DFT results

Calculations on monoclinic AlGa3Y3 (C2/m) with r²SCAN (remark: the magnetic order is undecided) yield a maximum local magnetic moment of 0.18 μ_B, a spontaneous magnetization of 0.09 T, a Fermi-level spin polarization magnitude of 23 % and an energy advantage of parallel spin alignment over the best alternative arrangement of 2 meV per magnetic atom.

With r²SCAN, we obtain for the (20-1) facet of monoclinic GeMoO4 (C2/m) a surface energy of 1.2 J m-2.

Calculations on orthorhombic Rh5MoTi6 (Cmmm) with r²SCAN yield a shear modulus of 59 GPa and a Young modulus of 162 GPa.

With HSE06, we obtain for tetragonal SrSnO3 (I4/mcm) a calculated band-gap energy of 3.6 eV. In the lab, SrSnO3 (Pnma) shows an optical gap of 4.1 eV (roughly, an indirect gap, at an unstated temperature).

With PBEsol, we obtain for the (010) facet of orthorhombic Zr3SiO (Cmcm) a surface energy of 1.7 J m-2.

With r²SCAN, we obtain for the (010) facet of orthorhombic ordered Hg0.25Zn0.75Te (Pmn2_1) a VBM depth below vacuum of 5.3 eV.

Calculations on the (10-14) facet of rhombohedral MoTiC2 (R-3m) with r2SCAN+rVV10 yield a surface energy of 1.8 J m-2.

With derived from a search for surface states (r2SCAN), we obtain for monoclinic ZnP2 (remark: may differ on a face or cut of like energy) a surface-to-bulk band gap ratio (semilocal DFT) of 100 %.

With PBEsol, we obtain for triclinic Ti7Nb8C16Bi (P-1) a mean atomic volume of 11 Å^3/atom.

Calculations on Al_i in rock salt CdS with r²SCAN yield a ΔV on adding one Al atom of 32.7 Å3 and a Δμ_tot of the cell upon incorporation of a single Al atom of 0.00 μ_B.

With the study of adsorption in HSE06 (starting from r2SCAN's structures), we obtain for the (111) facet of orthorhombic AlZn3Hf2 (Pmm2) (remark: on one of two sides that nearly tie) an Ead of H using HSE06 of -0.69 eV.

Calculations on H_i in hexagonal WSe2 (P6_3/mmc) with the study of a defect (r2SCAN+rVV10, against HSE06's band edges) yield an E_f(defect) at EF = (EV + EC)/2 for the most favorable chemical potentials of 1.69 eV.

With r²SCAN, we obtain for orthorhombic NbCoSr4O8 (Cmmm) a crystallographic density Dx of 5.58 g/cm³, an energy relative to competing phases of -28 meV atom⁻¹ and an E_coh of 5.79 eV/atom.

With the study of a defect (r2SCAN+rVV10, against HSE06's band edges), we obtain for interstitial F in Ag2InGaTe2Se2 (C2) an E_f(defect) at EF = (EV + EC)/2 for the most favorable chemical potentials of 0.90 eV and an interstitial formation energy at mid-gap (elemental reference) of -2.62 eV.

Calculations on Hf4Bi3Te (Pmmn) with r²SCAN yield a compression modulus of 37 GPa.

With a hydrogen-like model (on r2SCAN+rVV10's band mass), we obtain for Se_As in cubic ordered GaSb0.25As0.75 (P-43m) (remark: a hydrogen-like estimate) a HSE06 donor charge transition level below the conduction band minimum of 0.01 eV and a deepest defect transition level measured from the nearer of the VBM and CBM (HSE06) of 0.01 eV.